Calculated properties

NbVO5 [Cm], (010) surface, 9.2 Å film | PBE0+D3(BJ)-ATM | ionization potential 8.17 eV
Hf3S5Te, two-dimensional (2D) nanosheet | DFT-PBE | ionization potential 5.84 eV
Cu2O [Pn-3m], (111) surface, 4.9 Å film | DFT-PBEsol | ionization potential 5.25 eV [lab value: ionisation energy 5.78 eV ((111) face, 90 K, 6 eV laser photoemission)]
ordered Sn0.75Ge0.25 [P3m1, #156], (11-20) facet, 4.5 Å film, hydrogen-capped | DFT-r2SCAN | ionization potential 5.46 eV
CaCd2P2 [P-3m1, #164], (11-20) facet, 8.6 Å film | PBE+D3(BJ) | ionization potential 4.31 eV
wurtzite AlP [P63mc], (11-20) surface, 5.8 Å film | DFT (LDA) | ionization potential 5.94 eV
ordered W0.5Mo0.5Te2 [C2/m, #12], two-dimensional (2D) nanosheet, 2 layers | DFT-PBE | ionization potential 4.66 eV
ordered In0.4Ga0.4Al0.2P [R3m, #160], (11-20) facet, 8.0 Å film | DFT-r2SCAN | ionization potential 5.65 eV